| compound | space group | case | functional | remark | result | lab value |
|---|---|---|---|---|---|---|
| Ni<sub>8</sub>O<sub>9</sub> | R-3m, #166 | temperature: 300 | Boltzmann equation in PET-OMat, on a structure that the potential relaxed and DFT didn't | - | share of the lattice thermal conductivity that is tunnelling between modes at 300 K by the Boltzmann equation in a learned potential 5.34 %; share of the heat-carrying phonons' scattering that is by four-phonon collisions at 300 K by the Boltzmann equation in a learned potential 7.6 %; free path beyond which half of the heat is carried at 300 K by the Boltzmann equation in a learned potential 56.2 nm; lattice thermal conductivity along a at 300 K by the Boltzmann equation in a learned potential 18.41 W/(m K); lattice thermal conductivity along b at 300 K by the Boltzmann equation in a learned potential 18.41 W/(m K); lattice thermal conductivity along c at 300 K by the Boltzmann equation in a learned potential 18.27 W/(m K) | - |
| Ru<sub>2</sub>ZrGe | Fm-3m, #225 | - | HSE06 with spin-orbit coupling where it matters, at 300 K | - | density-of-states mass of the electrons in HSE06 4.29 mₑ | - |
| RbCuO<sub>2</sub> | Pmmm, #47 | - | r2SCAN+U | - | calculated band gap 1.11 eV | - |
| La<sub>2</sub>NiSe<sub>2</sub>S<sub>2</sub> | I4/mmm, #139 | - | PBEsol | - | shear modulus 38 GPa; Young's modulus 100 GPa | - |
| CuNi<sub>4</sub>O<sub>5</sub> | C2/m, #12 | - | r2SCAN+U | - | net moment 0.00 μB per atom | - |
| Sc<sub>4</sub>CON<sub>2</sub> | P-3m1, #164 | - | PBEsol | - | volume 11.4 Å³ per atom | - |
| Li<sub>2</sub>MgCrRe<sub>2</sub>B<sub>6</sub>P<sub>12</sub> | Cm, #8 | temperature: 300 | Boltzmann equation in the hybrid HSE06 | - | mean lattice thermal conductivity at 300 K by the Boltzmann equation in HSE06 11.27 W/(m K); lattice thermal conductivity in its worst direction at 300 K by the Boltzmann equation in HSE06 2.58 W/(m K); ratio of the best direction's lattice thermal conductivity to the worst's at 300 K by the Boltzmann equation in HSE06 6.14; mean width of the phonons, as a share of their frequency, at 300 K by the Boltzmann equation in HSE06 0.59 %; share of the lattice thermal conductivity that is tunnelling between modes at 300 K by the Boltzmann equation in HSE06 3.67 % | - |
| Ag<sub>2</sub>Cd<sub>2</sub>GaAsTe<sub>6</sub> | Cm, #8 | - | r2SCAN | - | volume 32.3 Å³ per atom | - |
| TiTe<sub>3</sub> | P2<sub>1</sub>/m, #11 | - | r2SCAN+rVV10 | - | energy of formation -0.58 eV per atom | - |
| ordered Ga<sub>0.25</sub>Al<sub>1.75</sub>Te<sub>3</sub> | Pm, #6 | - | HSE06 | - | calculated band gap with spin-orbit coupling 1.36 eV | - |
| Ti<sub>8</sub>ON<sub>4</sub> | P-4m2, #115 | - | phonons alone in r2SCAN, at 300 K | - | mean free path of electrons at 300 K in r2SCAN, with any correction for spin-orbit coupling 2.5 nm; phonon-limited resistivity at 300 K 85.75 μΩ cm | - |
| NbS<sub>2</sub> | R-3m, #166 | wavelength: 633, thickness: 10 | r2SCAN, for the best-conducting or the mean polarisation | - | photon energy at which transitions between bands give an ε2 of 1 for the best-conducting or the mean polarisation 0.42 eV | - |
| Hf5AuBi2 | Pnma | - | r2SCAN+rVV10 | - | volume 22.0 Å³ per atom | - |
| Ga<sub>3</sub>AsS<sub>3</sub> | R3m, #160 | temperature: 300 | Boltzmann equation in r2SCAN+rVV10 | - | mean lattice thermal conductivity in r2SCAN with dispersion forces at 300 K 14.0 W/(m K); lattice thermal conductivity in its worst direction at 300 K by the Boltzmann equation in r2SCAN 13.46 W/(m K); ratio of the best direction's lattice thermal conductivity to the worst's at 300 K by the Boltzmann equation in r2SCAN 1.12; mean width of the phonons, as a share of their frequency, at 300 K by the Boltzmann equation in r2SCAN 0.68 %; share of the lattice thermal conductivity that is tunnelling between modes at 300 K by the Boltzmann equation in r2SCAN 0.87 % | - |
| Tl2BaSnTe4 | P-421c | temperature: 300 | r2SCAN+rVV10 | - | lattice thermal conductivity along c at 300 K by the Boltzmann equation in r2SCAN 0.24 W/(m K) | - |
| Li6BiTe2 | P-3m1 | (01-14) surface | r2SCAN+D4 | - | surface energy 0.32 J/m² | - |
| NaYTiNbO<sub>6</sub> | P2<sub>1</sub>, #4 | - | r2SCAN+rVV10 | the magnetic order is undecided | largest atomic moment 0.40 μB; magnetisation 0.10 T; size of the spin polarisation at Fermi level 100 %; lead of parallel spins over the best other order 1 meV per magnetic atom | - |
| CdBe<sub>4</sub>Te<sub>5</sub> | P-4m2, #115 | - | r2SCAN+rVV10 | - | volume 24.7 Å³ per atom | - |
| La<sub>5</sub>Ir<sub>3</sub> | P4/ncc, #130 | - | r2SCAN | - | net moment 0.00 μB per atom | - |
| MgAl<sub>2</sub>SiP<sub>4</sub> | Pmc2<sub>1</sub>, #26 | - | r2SCAN | without LO-TO splitting | top optical phonon 493 cm⁻¹ | - |
| chalcopyrite ZnGeAs2 | I-42d | temperature: 300 | Boltzmann equation in the hybrid HSE06 | - | mean lattice thermal conductivity at 300 K by the Boltzmann equation in HSE06 19.42 W/(m K); lattice thermal conductivity in its worst direction at 300 K by the Boltzmann equation in HSE06 19.10 W/(m K); ratio of the best direction's lattice thermal conductivity to the worst's at 300 K by the Boltzmann equation in HSE06 1.05; mean width of the phonons, as a share of their frequency, at 300 K by the Boltzmann equation in HSE06 0.68 %; share of the lattice thermal conductivity that is tunnelling between modes at 300 K by the Boltzmann equation in HSE06 1.25 % | thermal conductivity = 11 W/(m K) (300 K) |
| MoGeAs | Cm, #8 | temperature: 300 | Boltzmann equation in PET-MAD, on a structure that the potential relaxed and DFT didn't | - | mean lattice thermal conductivity at 300 K by the Boltzmann equation in a learned potential 12.34 W/(m K); lattice thermal conductivity in its best direction at 300 K by the Boltzmann equation in a learned potential 12.81 W/(m K); lattice thermal conductivity in its worst direction at 300 K by the Boltzmann equation in a learned potential 11.78 W/(m K); ratio of the best direction's lattice thermal conductivity to the worst's at 300 K by the Boltzmann equation in a learned potential 1.09; mean lattice thermal conductivity with one isotope of each element at 300 K by the Boltzmann equation in a learned potential 13.14 W/(m K); mean width of the phonons, as a share of their frequency, at 300 K by the Boltzmann equation in a learned potential 0.50 % | - |
| Sc<sub>3</sub>SnB | Pm-3m, #221 | - | PBEsol | - | net moment 0.00 μB per atom | - |
| Sr<sub>6</sub>Mg<sub>23</sub>Cd | Fm-3m, #225 | (2 1 0) face | r2SCAN | perhaps lowered by a distortion | surface energy 0.69 J/m² | - |